Simulation summary

We ran HSE06+D3(BJ) on TiSn2S6 (P-31m) and found that its incompressibility is 44 GPa.
When Na2AcLuS4 (P2/m, no. 10) is calculated with MACE-MPA-0+D3(BJ) (machine-learned potential), the E_form is -1.89 eV/atom.
When rock-salt magnesium selenide (Fm-3m, no. 225) (at 6 GPa) is calculated with DFT (r2SCAN) (remark: without LO-TO splitting), the highest phonon wavenumber at q = 0 (without LO–TO splitting) is 229 1/cm.
We ran DFT (PBEsol) on ZnPdAu6 (I4/mmm) (remark: doubtful) and found that its density of states N(E) averaged over approximately E_F ± 0.2 eV is 0.323 states/eV per atom.
We ran MACE-MPA-0+D3(BJ) (machine-learned potential) on cubic strontium chloride (-2.4% uniaxial strain along [110], other dimensions held) (remark: without LO-TO splitting) and found that its highest phonon wavenumber at q = 0 (without LO–TO splitting) is 193 1/cm.
When Hg4SSeTe2 (I-42m, no. 121) (+1.2% uniaxial strain along [110]) is calculated with PBEsol0+SOC, the E(ε) − E(0) is 0.751 meV/atom and the tension-positive uniaxial stress is 0.642 GPa.
When TaRu (P4/nmm, no. 129) (on the lattice of VRu) is calculated with DFT (r2SCAN), the bulk resistivity × MFP, basal plane is 7.304 10⁻¹⁶ Ω m² and the ρλ product along [001] is 13.06 10⁻¹⁶ Ω m².
We ran PET-OMat-S (machine-learned potential) on BaPb2F6 (Immm, no. 71) (at 2.5 GPa) and found that its volume per atom is 18.1 Å³ per atom.
When AgCuSn2 (P4/mmm) is calculated with DFT (PBEsol), the volume per atom is 19.5 Å³ per atom.
We ran DFT (PBEsol) on rock-salt cadmium sulfide (Fm-3m, no. 225) (+4.5% uniaxial strain along [001]) (remark: without LO-TO splitting) and found that its highest phonon wavenumber at q = 0 (without LO–TO splitting) is 168 1/cm. In the lab, CdS (F-43m) shows a highest zone-centre phonon of 246 cm⁻¹ (film, 4.1 nm, 100 K, in situ resonant Raman).
When Sc6As2PSe3 (C2/m) is calculated with SG4, the volume per atom is 19.4 Å³ per atom.
When Sr2Ca4TeSe5 (C2, no. 5) is calculated with hybrid DFT (HSE06), the calculated VBM–CBM gap is 2.82 eV.